First-principles data

r2SCAN run on CaAu (Cmcm, #63) finished: magnetic moment = 0.00 Bohr magnetons per atom
r²SCAN+U run on CdNi2TeO6 (R3) finished: ρ_calc = 6.66 g/cm3, formation energy with respect to competing phases = 8 meV atom⁻¹
r2SCAN run on Ta₄Nb₂C₅ (C2/m, #12) finished: bulk elastic modulus = 272 GPa
PBEsol+DMFT at 600 K with a fixed double counting run on TiTa₂Fe₈Al (P3m1, #156), double counting: fixed, bands: pbesol, kelvin: 600 finished: percentage of magnetic-ion-derived states at the poorer edge of the DMFT gap Eg, reported as 0 if Eg is zero or set by a wide band = 0.00 %
r2SCAN run on Nb₂Co₃Si Laves phase finished: theoretical VBM–CBM gap = 0.00 eV
r2SCAN run on Ba(BrO3)2·H2O (C2/c), (10-1) surface finished: surface energy γ = 0.31 J/m^2
r2SCAN run on ZnInGaS₄ (I-4, #82) finished: volume = 22.8 Å³ per atom
r²SCAN+U+rVV10 run on SrTe2 (Pa-3) finished: bulk elastic modulus = 29 GPa
r2SCAN run on Ba₃Mn₂O₈ (R-3m, #166) finished: theoretical VBM–CBM gap = 1.98 eV
r2SCAN run on Bi₂CoFeO₆(01-12) surface (R3, #146) finished: surface energy γ = 0.75 J/m^2
r2SCAN run on Mn₄Co₅Ga (P4/mmm, #123) finished: modulus of rigidity (G) = 112 GPa, elastic modulus = 280 GPa
r2SCAN run on TiNb₂C₃(01-12) surface (P-3m1, #164) finished: electron work function = 3.65 eV
r²SCAN+rVV10 run on cubic perovskite RbCaF₃ finished: volume = 17.3 Å³ per atom [experimental value: volume = 17.56 Å³/atom (diffraction)]
r2SCAN run on L11 PtCu (R-3m, #166) finished: modulus of rigidity (G) = 82 GPa, elastic modulus = 218 GPa
r²SCAN+rVV10 run on CuIn3P2S2 (P-4m2) finished: magnetic moment = 0.00 Bohr magnetons per atom
HSE06 run on HgCdTeSe (R3m, #160) finished: theoretical VBM–CBM gap = 0.40 eV
PBEsol run on Zr₂PbC MAX phase finished: volume = 18.2 Å³ per atom
r2SCAN run on SiTeS(101) surface (C2/m, #12) finished: E_vac − E_VBM = 5.85 eV
r2SCAN run on half-Heusler ThRhSb finished: volume = 25.1 Å³ per atom
r2SCAN run on Hf₂Ga(211) surface (I4/mcm, #140) finished: electron work function = 4.21 eV
r2SCAN run on EuIr₂Ge₂ (I4/mmm, #139) finished: formation energy from the elements = -0.78 eV per atom
HSE06 run on CdZn₄Se₄S (Imm2, #44) finished: theoretical VBM–CBM gap = 2.30 eV
r2SCAN run on NbNi₁₂Sb₃(100) surface (Pmm2, #25), NSP calculation finished: electron work function = 4.70 eV
HSE06 run on Cu5O2(AsO4)2 (P-1) finished: volume = 11.9 Å³ per atom
r2SCAN run on Sc₅O₇ (C2/m, #12) finished: ρ_calc = 4.27 g/cm3, formation energy with respect to competing phases = 57 meV atom⁻¹, cohesive energy = 7.03 eV per atom, electronic density of states at the Fermi level N(EF) = 0.12 per eV per atom
r2SCAN run on Ba2CaB6O12 (R-3) finished: ρ_calc = 3.63 g/cm3, formation energy with respect to competing phases = -4 meV atom⁻¹, cohesive energy = 6.60 eV per atom
r2SCAN run on NiPt₂ (Pnma, #62) finished: site magnetic moment (max.) = 1.10 μB, saturation magnetization = 0.45 T, absolute value of the spin polarization at EF = 37 %, min(E_non-FM) − EFM = 31 meV per magnetic atom
G₀W₀@r²SCAN run on KSnS₃ (P-1, #2) finished: theoretical Eg,dir − Eg (G0W0, no excitonic effects) = 0.15 eV
r2SCAN run on ScAlCO(10-10) surface (P6₃mc, #186) finished: E_vac − E_VBM = 4.15 eV
r2SCAN run on Na2ZnS2 (Ibam) finished: bulk elastic modulus = 36 GPa
PBEsol+DMFT at 600 K with a fixed double counting, paramagnetic run on MoCoSi (Pnma, #62) finished: Eg (DMFT, paramagnetic) = 0.0 eV, mass enhancement m*/m from DFT+DMFT = 1.34, DMFT Sommerfeld coefficient Cel/T per formula unit = 7.6 mJ/(mol K²), largest equal-time local moment along one axis in DMFT = 1.77 μB, largest PM-state long-lived site magnetic moment along one axis calculated with DMFT = 0.24 μB
AFQMC on cohesion (against r²SCAN+rVV10) run on galena (PbS) (Fm-3m, #225) finished: cohesive energy correction ΔE_coh from AFQMC = 0.02 eV per atom